Computed values

rhombohedral Zn2Ga2O5 (space group R3m), biaxially strained by +3% in the (10-10) plane, cell otherwise fixed / r2SCAN / calculated direct band gap 1.428 eV
tetragonal ordered CdS0.6Se0.4 (space group I-4m2), +2% [001] uniaxial strain / LDA / calculated direct band gap 0.765 eV
tetragonal MgBe2ZnS4 (space group P-42m), +1% (001) biaxial strain / HSE06 / calculated direct band gap 4.217 eV / energy difference ΔE with respect to the unstrained lattice 1.226 meV atom⁻¹ / mean biaxial stress (tension positive) 1.103 GPa
orthorhombic Na3Ta2NbO9 (space group Cmmm) / HSE06 / calculated direct band gap 3.724 eV
hexagonal RbBrF2 (space group P63/mmc), +1% (0001) biaxial strain / HISS / calculated direct band gap 5.561 eV / energy difference ΔE with respect to the unstrained lattice 0.310 meV atom⁻¹ / mean biaxial stress (tension positive) 0.179 GPa
rhombohedral CdInSbTe (space group R3m) / PBEsol (remark: doubtful: the gap is so narrow that the bands may be crossed or inverted) / calculated direct band gap 0.065 eV
monoclinic KSbS2 (space group C2/c), -1.5% [010] uniaxial strain / HSE06 / calculated direct band gap 2.313 eV [measured: unstrained KSbS2 (C2/c): band gap 1.67 eV (polycrystal, 300 K, database entry flagged as not calculated)]
rhombohedral LiYSeTe (space group R3m) / LDA / calculated direct band gap 2.113 eV